Computed values

cubic perovskite strontium zirconium trioxide; DFT-LDA; average volume per atom 14 Å³ per atom; vs experimental value: SrZrO3 (Pnma): volume 13.79 Å³/atom (diffraction)
CdS<sub>2</sub>Se<sub>2</sub>Zn<sub>3</sub> (space group P3m1), (0001) plane strained biaxially by -1.2%; Stillinger-Weber (force field); average volume per atom 22 Å³ per atom
C<sub>7</sub>GeSi<sub>6</sub> (space group R3m), uniaxially strained by -0.5% along [11-20]; DFT (PBE); average volume per atom 11 Å³ per atom
GeO<sub>8</sub>Ti<sub>2</sub>Zr (space group P2), uniaxially strained by -1.5% along [010]; DFT (PBE); average volume per atom 12 Å³ per atom
Ba<sub>2</sub>O<sub>6</sub>TiZr (space group P4mm), (001) plane strained biaxially by -2.4%; DFT (PBE); average volume per atom 14 Å³ per atom
Ir<sub>5</sub>Ru (space group C2/m), uniaxially strained by -2.4% along [001]; r2SCAN meta-GGA; average volume per atom 14 Å³ per atom
PdTi<sub>2</sub>Zn (space group P4/mmm), (001) plane strained biaxially by -1%; vdW-DF; average volume per atom 16 Å³ per atom
NaCl-type strontium monoselenide, at 8 GPa; SCAN; average volume per atom 27 Å³ per atom; vs experimental value: SrSe (Fm-3m) at ambient pressure: volume 30.23 Å³/atom (diffraction)
CrHfN<sub>4</sub>Zr<sub>2</sub> (space group P4mm); MACE-MPA-0 (machine-learned potential) (remark: not the ground state); average volume per atom 11 Å³ per atom
AgO<sub>8</sub>Pt<sub>3</sub>Sc (space group R3m); DFT (PBEsol); average volume per atom 12 Å³ per atom
zinc-blende CdS (space group F-43m), -3% biaxial strain in the (001) plane; PET-OMat-S (machine-learned potential); average volume per atom 26 Å³ per atom; vs experimental value: unstrained CdS (F-43m): volume 24.81 Å³/atom (diffraction)
ordered Ta<sub>0.5</sub>Nb<sub>0.5</sub>N (space group Amm2); MACE-MPA-0 (machine-learned potential); average volume per atom 11 Å³ per atom